We ran rev-vdW-DF2 on ordered GeS0.5Te1.5 (#164) and found that its DOS within ~0.4 eV of EF is 0.542 states/eV per atom.
We ran PET-OMAD-S (machine-learned potential) on Ge2Sn9C5 (#160) and found that its atomic volume is 19.5 Å3/atom.
We ran PBEsol on EuAgTeF (#129) (with the lattice vectors of EuAgSeF) and found that its highest spin magnetic moment among all atomic sites is 6.608 μ_B.
When BaCr3O4 (#65) (with the lattice vectors of BaMn3O4) is calculated with PBEsol+DMFT, the largest persistent d-electron local moment in the paramagnet is 3.841 μ_B and the largest equal-time local magnetic moment of any d shell is 3.908 μ_B.
We ran HISS on GdNi4Ga2Al (#166) and found that its DOS within ~0.2 eV of EF is 0.304 states/eV per atom, its spin polarization near EF is -26.66 % and its highest spin magnetic moment among all atomic sites is 7.262 μ_B.
When B6NP5 (#25) (+1.5% (001) biaxial strain) is calculated with HSE06, the atomic volume is 10.8 Å3/atom.
We ran rev-vdW-DF2 on RuO4 (C2/c) and found that its atomic volume is 15.3 Å3/atom.
When Mn3SO8 (P2) is calculated with r²SCAN (remark: not the ground state), the calculated energy band gap is 0.00 eV.
When SiS (Cmc21) (+2.25% uniaxial strain along [100], other dimensions held) is calculated with LDA, the energy difference ΔE with respect to the unstrained lattice is 5.690 meV per atom and the uniaxial normal stress (compression negative) is 3.840 GPa.
When ScGaAlN3 (#156) is calculated with MACE-MPA-0+D3(BJ) (machine-learned potential), the bulk elastic modulus is 237 GPa.
We ran PBEsol on TiSe (#62) (-3.6% (001) biaxial strain) and found that its atomic volume is 16.2 Å3/atom. Experimentally, unstrained TiSe (Pnma) has a volume of 17.56 Å³/atom (diffraction).
When Al8C2S7O (#8) is calculated with PBEsol, the hole effective mass mh* harmonically averaged over directions is 1.032 m0.
We ran GFN1-xTB (tight binding) on B4N3P (#38) and found that its Debye temperature from elastic constants is 1421 K.
We ran PBEsol on MgCdZnSe3 (#186) and found that its strong-absorption edge at α = 10 × 10⁴ cm⁻¹ is 2.683 eV, its optical reflectance for 589 nm light is 23.07 %, its n at 589 nm is 2.825, its Im(ñ) at 589 nm is 0.242, its n at 193 nm is 2.063 and its Im(ñ) at 193 nm is 2.148.
When La4Zn4Al3In (#6) is calculated with r²SCAN, the atomic volume is 23.7 Å3/atom.
When GaAl4BP6 (#156) is calculated with GFN1-xTB (tight binding), the isotropic shear modulus μ (Hill approximation) is 39.12 GPa, the E_VRH is 100.7 GPa, the single-crystal elastic constant C11 is 132.0 GPa, the single-crystal elastic constant C12 is 56.97 GPa, the single-crystal elastic constant C13 is 43.12 GPa and the single-crystal elastic constant C33 is 161.7 GPa.
We ran WC on TaZn7 (#225) (uniaxial [111] strain of +3%) and found that its DOS within ~0.2 eV of EF is 0.301 states/eV per atom.
When HfRhP (#62) is calculated with WC, the DOS within ~0.4 eV of EF is 0.228 states/eV per atom.
We ran PBEsol+D3(BJ) on In4NAs3 (#25) and found that its calculated energy band gap is 0.00 eV.
When Rb3TaSeTe3 (#8) (Cm-ordered, unlike-pair fraction 53%) is calculated with r²SCAN (remark: doubtful: a label or description may not fit the structure that was computed), the energy relative to the ordered R3m structure is -1.374 meV per atom.
When RbSeO2F (P21/m) (-1.6% biaxial strain in the (001) plane) is calculated with r²SCAN, the energy difference ΔE with respect to the unstrained lattice is 2.319 meV per atom and the mean in-plane stress σ∥ (positive = tensile) is -0.941 GPa.
We ran rev-vdW-DF2 on Al2Ga2SSe5 (#8) and found that its mean bond length between the Al site and its 4 nearest neighbours is 2.450 Å.
We ran r²SCAN on YHfPt6 (#65) (P4/mmm ordering) and found that its lattice constant a is 5.721 Å, its unit-cell edge length b is 5.723 Å, its c-axis lattice parameter is 8.115 Å, its density is 17.97 g/cm^3 and its average nearest-neighbour interatomic distance is 2.821 Å.
We ran MACE-MPA-0 (machine-learned potential) on Ag5Ge (#155) and found that its formation enthalpy is 0.06 eV/atom.
We ran r²SCAN on Sn2GeTeSe3 (P1) and found that its atomic volume is 27.3 Å3/atom.
When Ni3In2 (#164) is calculated with PBEsol, the formation enthalpy is -0.04 eV/atom.
When SnSi8C (#160) (uniaxial [11-20] strain of -0.8%) is calculated with HSEsol, the atomic volume is 18.9 Å3/atom.
We ran r²SCAN on MoCo3 (#166) (with the lattice vectors of TaCo3) and found that its net magnetization is 0.42 μB per atom.
We ran r²SCAN on Pt2Ni3Pb4 (#156) (under biaxial strain of -2.25% in the (0001) plane, other dimensions fixed) and found that its DOS within ~0.2 eV of EF is 0.476 states/eV per atom and its mean in-plane stress σ∥ (positive = tensile) is -6.649 GPa.
We ran r2SCAN+rVV10 on Ni2SiO4 (Fd-3m) (+2% biaxial strain in the (001) plane) and found that its highest spin magnetic moment among all atomic sites is 1.668 μ_B. As measured, Ni2SiO4 (Pnma) has an ordered moment of 2.08 μB (for Ni, the larger of two sites' moments, at 2 K, by neutron diffraction, on a powder).
When ScAg5 (#12) (+2% (010) biaxial strain) is calculated with PBEsol (remark: doubtful), the energy difference ΔE with respect to the unstrained lattice is 2.421 meV per atom.
We ran HSE06+D3 on C11H24Cl6Ga2Te2 (#2) and found that its calculated Eg^dir is 5.079 eV.